Calculated properties

crystal, symmetry, case, method, remark, volume [Å³ per atom], measured
rock-salt PbSe, Fm-3m, -, r²SCAN, -, 29.5, "volume 28.67 Å³/atom (298 K, diffraction)"
Ga2 S1 Si1, I-42d, -1% uniaxial strain along [100], PBEsol, -, 21.3, -
As2 H2 O6 Zr1, P-3m1, -, HSE06+D3, -, 14.0, -
Au2 Ba1 Cd1 Zn1, F222, -, MACE-MPA-0 (machine-learned potential), -, 25.2, -
In1 Ni6 Sb1, P-6m2, -, SevenNet-l3i5 (machine-learned potential), -, 12.8, -
CsCl-type RhMg, Pm-3m, -, PBEsol, -, 14.7, volume 14.88 Å³/atom (diffraction)
Sr3PbO4, Amm2, -, LDA, -, 16.5, -
La2CuSi, Pmm2, -, PET-OMat-S (machine-learned potential), -, 23.9, -
Al1 As6 B1 Ga2 Y2, C2, -, PBEsol, -, 24.0, -
Ag2 Au1 Rb1 S2, C2/m, +0.8% biaxial strain in the (010) plane, PBEsol, -, 27.8, -
Ba1 I1 O6 Rh1, P312, -, SCAN+rVV10, -, 15.1, -
Hg3 S5 Se3 Zn5, P3m1, +2.4% biaxial strain in the (0001) plane, r²SCAN+rVV10, -, 23.3, -
C4 Ge1 Si3 Zr2, I-4m2, -, r²SCAN, -, 14.5, -
Bi1 Ca1 I1 O2, Cmcm, -, r²SCAN, -, 21.7, -
Ta3 W5, P4/mmm, -, HSE06, -, 16.5, -
Li1 Se3 V1, Cm, -, PBEsol, doubtful: it relaxed to a cell whose proportions differ from the given one's by over 8%, 24.0, -
Al3 As3 Ga1 P1, R3m, -, LDA, -, 21.7, -
As2 Ge1 Mg1, I-42d, -, LDA, -, 24.0, -
Ag1 Al4, R-3m, +2% uniaxial strain along [11-20], HSEsol, -, 16.4, -
Li2 Pb1 Ra1 Se4, I-42m, -, rVV10, -, 29.5, -
RhNi2Co3, P4/mmm, -, r²SCAN, -, 11.4, -
Br6 In3 K2 Tl1, C2, -, PBEsol, -, 34.8, -
S1 Te1 Zn2, P3m1, -2.4% biaxial strain in the (11-20) plane, HISS, -, 23.2, -
In1 Nb1 O4, C2/m, -, SevenNet-l3i5 (machine-learned potential), -, 14.9, In1 Nb1 O4 (P2/c): volume 11.96 Å³/atom (diffraction)
Au1 Pd3 W2, Pmm2, -, HSE06, -, 15.1, -
S3 Se1 Te2 Zr3, P31m, -, vdW-DF3-opt1, -, 25.3, -
Cd3 Mg3 S4 Te2, P3m1, -, MACE-MPA-0 (machine-learned potential), -, 28.4, -
Fe3 Mn2, Fmmm, at 12 GPa, PET-OMat-S (machine-learned potential), -, 10.3, -
Cl1 Na1 O2, C2/c, +0.5% uniaxial strain along [001], r²SCAN, -, 14.8, -
GaAs, Cmc21, -, r²SCAN+D3(BJ)-ATM, -, 22.5, GaAs (F-43m): volume 22.59 Å³/atom (diffraction)
Zn2AlBiO6, R3, -, MACE-MPA-0 (machine-learned potential), -, 11.3, -
Nb1 Ru6 Si4 W1, I4/mmm, +1% uniaxial strain along [001], r²SCAN, -, 13.3, -